First-principles data

r²SCAN gives tetragonal NaAgZnSiTe4 (#82) a mean electronic relative permittivity of 7.196 and a long-wavelength refractive index (mean over directions) of 2.683.

PBEsol gives ilmenite-type ZnGeO3 ((0001)-plane biaxial strain: +2.4%) (remark: without LO-TO splitting) a top optical phonon of 649 cm-1.

r²SCAN gives rhombohedral CaPdAs2O6 (#146) a bulk modulus of 74 GPa.

LDA predicts that MgFePt2 (P4/mmm) (+1% biaxial strain in the (001) plane, other dimensions held) has a density of states within about 0.2 eV of the Fermi level of 0.553 states/eV per atom, a mean Fermi velocity of 4.690 10⁵ m/s, a spin polarisation near the Fermi level of -48.62 % and a largest spin moment on one atom of 2.986 μB.

PBEsol gives orthorhombic LaGe (#62) a volume of 26 Å³/atom. Measurements on LaGe (Cmcm) find a volume of 26.46 Å³/atom (diffraction).

HISS+SOC predicts that Ba2GaSbO6 (Fm-3m) has a bulk modulus of 177 GPa.

HSE06 predicts that tetragonal RuPdNi2 (#123) (remark: doubtful: a missing or small moment may come from starting with too little spin, or none; without LO-TO splitting) has a top optical phonon of 254 cm-1.

rSCAN predicts that CsRbLi4AsP (Pmm2) has a computed band gap of 1.1 eV.

r²SCAN predicts that trigonal Y2ZrCu3 (#164) has a volume of 20 Å³/atom.

rMS-RPBEl gives trigonal Y3SbTe2 (#164) an energy of formation of -1.3 eV/atom.

r²SCAN gives M-type LuTaO4 (C2/c) (-1% uniaxial strain along [001]) an energy relative to the unstrained cell of 1.090 meV/atom and a uniaxial stress, positive in tension of -2.957 GPa.

HSE06 gives tetragonal Mg4NiCu (#97) (remark: doubtful) a density of states within about 0.2 eV of the Fermi level of 0.399 states/eV per atom.